* δ-SnAu in No. 194: PET-MAD-S 1.6 (machine-learned potential) average volume per atom 23.0 Å3/atom [lab value: volume 22.35 Å³/atom (diffraction)]
* Sc₂AsN in No. 123: TASK electronic density of states near the Fermi level (within about 0.2 eV) 0.041 states/eV per atom
* AlFeMnMo in No. 99: r²SCAN lowest Γ-point phonon frequency excluding acoustic modes (imaginary reported as negative) 154.1 1/cm
* PbSc₃ in No. 194: PET-OMat-S (machine-learned potential) (remark: without LO-TO splitting) ω_max(Γ) 222 1/cm
* Sn2GeSi5 in P3m1, +1.6% biaxial strain in the (0001) plane, other dimensions held: TPSS electronic density of states near the Fermi level (within about 0.2 eV) 0.067 states/eV per atom, strain-induced change in total energy 6.065 meV atom⁻¹, average of the two in-plane principal stresses (tension taken as positive) 2.497 GPa
* Ga₂PBi in No. 156: HSE theoretical band gap 0.00 eV
* SnZnCa in No. 186, at 1.5 GPa: HSE theoretical band gap 0.00 eV
* MgCaSrPSb in No. 36: HSE average volume per atom 28.6 Å3/atom
* coesite (silicon(IV) oxide), +2.4% biaxial strain in the (100) plane: GGA-PBEsol (remark: without LO-TO splitting) ω_max(Γ) 1153 1/cm [lab value: unstrained SiO2 (rutile (stishovite), P42/mnm): highest zone-centre phonon 967 cm⁻¹ (Raman scattering)]
* LiSeO₃F in No. 12: r²SCAN (remark: doubtful) hole conductivity effective mass (directional harmonic mean) 6.669 m₀
* RhLaPoO₆ in No. 149: r²SCAN (remark: without LO-TO splitting) ω_max(Γ) 646 1/cm
* Au₂BaBP in No. 107: GGA-PBEsol Drude ħω_p (rms average over x, y and z) 2.604 eV, intraband plasma energy for polarisation parallel to the basal plane 3.132 eV, free-carrier plasma energy in the c direction 0.849 eV, orientation-averaged ρλ product 37.54 10⁻¹⁶ Ω m², (ρλ)_ab 27.30 10⁻¹⁶ Ω m², out-of-plane (c-axis) ρλ product 150.6 10⁻¹⁶ Ω m²
* CuSnSb in P3m1: r²SCAN (remark: without LO-TO splitting) ω_max(Γ) 195 1/cm
* Cd₃MgTe₄ in No. 156: r²SCAN average volume per atom 34.9 Å3/atom
* InNaK₂Br₄ in No. 10: HSE (remark: without LO-TO splitting) ω_max(Γ) 140 1/cm
* HfMg₂S₃O in No. 8: GGA-PBEsol enthalpy of formation -1.75 eV/atom
* V₂NbTa₄ in No. 65: PET-OMAD-S (machine-learned potential) K_0 178 GPa
* monoclinic Cu₂SiS₃, +3.6% uniaxial strain along [001]: GGA-PBEsol (remark: doubtful) mean high-frequency relative permittivity 9.872, static refractive index n(0) averaged over directions 3.142
* Tl₂PdF₆ in No. 225, -2.25% uniaxial strain along [110]: GGA-PBEsol (remark: without LO-TO splitting) ω_max(Γ) 587 1/cm
* PdHf in No. 129: GGA-PBEsol (remark: doubtful) average Fermi velocity 2.741 10⁵ m/s
* HfNbCAl in No. 186: r²SCAN electronic density of states near the Fermi level (within about 0.2 eV) 0.295 states/eV per atom
* HgRb₂Se₂ in No. 139: GGA-PBEsol static refractive index n(0) averaged over directions 1.888
* Mg₂SrBa in No. 123: AM05 average volume per atom 37.6 Å3/atom
* AuPtRhZr in No. 47: HSE theoretical band gap 0.00 eV
* aluminium antimonide (AlSb): r²SCAN a-axis length 6.177 Å, volumetric mass density 4.191 g/cm^3, ⟨d_NN⟩ 2.675 Å, shortest Sb–neighbor distance in the first coordination shell 2.675 Å, maximum distance from Sb to its first-shell neighbors 2.675 Å [lab value: a = 6.136 Å (298 K), density 4.26 g/cm³ (300 K)]
* Ba₂As in No. 139: HSE (remark: without LO-TO splitting) ω_max(Γ) 137 1/cm
* SrFePtP2 in I-4m2: HSE (remark: without LO-TO splitting) ω_max(Γ) 406 1/cm
* SrAgSCl in P4/nmm: PBE0 theoretical minimum vertical band gap 2.905 eV
* Y₄GaInN₆ in No. 8: r²SCAN CBM effective mass 0.27 m₀
* hcp Ir in P63/mmc: OFR2 average volume per atom 14.2 Å3/atom [lab value: Ir (Fm-3m): volume 14.15 Å³/atom (diffraction)]
* Pb4SnS3Se2 in Imm2: GGA-PBEsol a-axis length 4.205 Å, unit-cell parameter b 5.964 Å, length of lattice vector c 21.06 Å, volumetric mass density 7.558 g/cm^3, ⟨d_NN⟩ 2.942 Å
* YCa₂S₃ in No. 164: GGA-PBEsol (remark: without LO-TO splitting) ω_max(Γ) 307 1/cm